DFT results

Within DFT (r2SCAN), ScCd3AlO6 (R3m) (at 8 GPa) is found to have a calculated bandgap of 1.0 eV.
Within hybrid DFT (HSE06), Co3Si (Pm-3m) (+1.5% biaxial strain in the (111) plane) is found to have a lowest zone-center optical phonon frequency (negative if imaginary) of 173.9 cm⁻¹.
Within DFT (PBEsol), NaBe4P3 (R-3m) is found to have a Debye temperature from elastic constants of 652.1 K.
Within r²SCAN+D3(BJ), VMoNbS6 (Cm) is found to have a unit-cell edge length a of 16.72 Å, a b of 3.224 Å, a unit cell dimension c of 6.281 Å, a calculated density of 4.443 g cm⁻³, a mean nearest-neighbour distance of 2.372 Å and a conventional unit-cell parameter β of 107.4 degrees.
In2Ga2AlAs5 (I-4m2) was studied in PET-OMAD-S (machine-learned potential), where its enthalpy of formation equals -0.3 eV atom⁻¹.
Within DFT (PBEsol), AlPdGa (P-6m2) is found to have a calculated density of 7.399 g cm⁻³, a mean nearest-neighbour distance of 2.602 Å, a unit-cell edge length a of 4.335 Å, a unit cell dimension c of 2.801 Å and an average distance from the Al site to its 14 nearest neighbors of 2.858 Å.
Within DFT (r2SCAN), Ti2Pt2Ni2InAl (P-4m2) (-1% uniaxial strain along [001]) is found to have a volume of 15 Å³/atom.
Ag2GaBTe3Se (P1) was studied in DFT (PBEsol) (remark: doubtful), where its εs equals 14.
Li3N (Pm-3m) (+2% uniaxial strain along [001]) was studied in DFT (PBEsol), where its volume equals 15 Å³/atom. In experiments on unstrained Li3N (P6/mmm), the volume is 11.36 Å³/atom (diffraction).
YMnIr2Al (I-4m2) was studied in DFT (PBEsol) (remark: not the ground state), where its DOS within ~0.2 eV of EF equals 0.855 states/eV per atom, its spin polarization near EF equals 22.07 %, its G_Hill equals 33.72 GPa, its aggregate Young's modulus Y (VRH) equals 93.92 GPa, its c11 equals 182.7 GPa and its c12 equals 109.9 GPa.
Within DFT (r2SCAN), MoPt2Co (P4/mmm) is found to have a DOS within ~0.2 eV of EF of 0.555 states/eV per atom, an average band velocity magnitude at EF of 4.850 10⁵ m/s, a spin polarization near EF of -36.02 % and a maximum spin magnetic moment on a single atom of 2.215 μB.
Within HSE06+BSE, ZnAlBO4 (I-4) (+1.6% biaxial strain in the (001) plane) is found to have a binding energy of the first direct exciton of 0.578 eV, a photon energy of the first optically allowed exciton resonance of 5.673 eV and a refractive index n at 589 nm with electron-hole interaction of 1.784.
Ni4SnSiO8 (F-43m) (at 2 GPa) was studied in DD-r²SCANH, where its net magnetization equals 0.6 μB per atom.
Within DFT (r2SCAN), ScBiS2 (C2/c) is found to have a calculated bandgap of 0.0 eV.
LiCa2AgF6 (R3) was studied in PET-MAD-S 1.6 (machine-learned potential), where its bulk modulus B0 equals 58 GPa.
Within DFT (PBEsol), Cu4SO3 (I-42m) is found to have a volume of 12 Å³/atom.
Within DFT (PBEsol), GaO (Imm2) (+1% uniaxial strain along [010], other dimensions held) is found to have a calculated lowest direct bandgap of 1.406 eV.
AlNbO4 (P2/c) was studied in mBJ, where its average electron effective mass equals 1.71 m_e.
Within rVV10, Sn5GeAs6 (Cm) is found to have a bulk modulus B0 of 33 GPa.
Ti4NbWAl6 (C2/m) was studied in r²SCAN+D3(BJ)-ATM, where its volume equals 16 Å³/atom.
L12 ZrRh3 (Pm-3m) (+2.4% biaxial strain in the (111) plane) was studied in DFT (r2SCAN), where its DOS within ~0.2 eV of EF equals 0.857 states/eV per atom, its average band velocity magnitude at EF equals 4.475 10⁵ m/s, its total energy per atom referenced to zero strain equals 24.35 meV atom⁻¹ and its average in-plane stress (tensile positive) equals 10.06 GPa.
CaCu2Se2 (C2/m) was studied in DD-RSH-CAM, where its calculated bandgap equals 2.3 eV.
Within hybrid DFT (HSE06), NaInZrSe3 (P21/m) is found to have an average electron effective mass of 0.82 m_e.
Within DFT (r2SCAN), Mg6Te5S (Pm) is found to have a calculated density of 3.564 g cm⁻³, a mean nearest-neighbour distance of 2.681 Å, a unit-cell edge length a of 7.764 Å, a b of 4.481 Å, a unit cell dimension c of 11.23 Å and a conventional unit-cell parameter β of 103.3 degrees.
PtSi (C2/m) was studied in DFT (r2SCAN), where its unit-cell edge length a equals 6.732 Å, its b equals 3.873 Å, its unit cell dimension c equals 5.450 Å, its calculated density equals 11.45 g cm⁻³, its mean nearest-neighbour distance equals 2.378 Å and its conventional unit-cell parameter β equals 114.3 degrees. Experiment gives PtSi (Pnma) a density of 12.4 g/cm³ (300 K).
Within DFT (r2SCAN), Ga2Te3 (I41md) (remark: without LO-TO splitting) is found to have a highest phonon wavenumber at q = 0 (without LO–TO splitting) of 254 cm⁻¹.
Within DFT (r2SCAN), LaPt2Ag2 (Fmmm) is found to have a calculated bandgap of 0.0 eV.
Within r²SCANh, LiZnAsO4 (I-4) is found to have a calculated bandgap of 4.8 eV.
Ag2CuGeTe4 (I-42m) was studied in DFT (LDA), where its enthalpy of formation equals 0.0 eV atom⁻¹.
Within TM, SrCu2O2 (I41/amd) (+2% uniaxial strain along [001], other dimensions held) is found to have a total energy per atom referenced to zero strain of 2.991 meV atom⁻¹ and a stress along the uniaxial loading direction (positive for tension) of 3.867 GPa.
MnCo2Al (Fm-3m) was studied in PBEsol+SOC, where its calculated bandgap equals 0.0 eV.
Rh2NiSb (I4/mmm) was studied in DFT (r2SCAN) (remark: without LO-TO splitting), where its highest phonon wavenumber at q = 0 (without LO–TO splitting) equals 224 cm⁻¹.